KSrP (F-43m, #216) was studied in PBEsol, where its volume equals 32.9 Å³ per atom. Sb2AsSe (C2/m, #12) was studied in PBEsol, where its volume equals 24.6 Å³ per atom. Hf2TaNb3C4 (C2, #5) was studied in PBEsol, where its volume equals 13.6 Å³ per atom. Within PBEsol, Mg3ZrSc2Pd6 (Immm, #71) is found to have a volume of 16.7 Å³ per atom. HfNb2N (P4/nmm) (+3% biaxial strain in the (001) plane) was studied in HSE06, where its volume equals 15.5 Å³ per atom. Hf2MnVPt4 (Cmmm, #65) was studied in r2SCAN+rVV10, where its volume equals 16.0 Å³ per atom. Within OFR2, WMoPt4 (P4/mmm) (+1.6% uniaxial strain along [001]) is found to have a volume of 15.2 Å³ per atom. La2Rh4NiPdB2 (I4/mmm, #139) (under uniaxial strain of -3% in the [001] direction) was studied in r2SCAN, where its volume equals 15.1 Å³ per atom. CuBS2 (I-42d, #122) (under uniaxial strain of -0.5% in the [110] direction) was studied in r2SCAN, where its volume equals 14.0 Å³ per atom. monoclinic InTaO4 (+0.5% isotropic strain within the (001) plane) was studied in HSE06, where its volume equals 12.1 Å³ per atom. Experimentally, unstrained InTaO4 (P2/c) has a volume of 11.98 Å³/atom (diffraction). TaAu (Cmme, #67) (P = 5 GPa) was studied in HSE06, where its volume equals 17.2 Å³ per atom. Within HSE06+D3(BJ), Hf4TiS6Se4 (P3m1, #156) (under uniaxial strain of -0.5% in the [1-100] direction) is found to have a volume of 21.5 Å³ per atom. Within r2SCAN+SOC, Ti3Mo (P4/nmm, #129) is found to have a volume of 16.7 Å³ per atom. Within PET-OMat-S (machine-learned potential), VFe2ScN (P4/mmm, #123) is found to have a volume of 12.0 Å³ per atom. La2MnO4 (I4/mmm, #139) (P = 16 GPa) was studied in HSE06, where its volume equals 13.1 Å³ per atom. Within PBEsol, Pd3Zn (Pm-3m, #221) (-0.75% isotropic strain within the (001) plane) is found to have a volume of 14.2 Å³ per atom.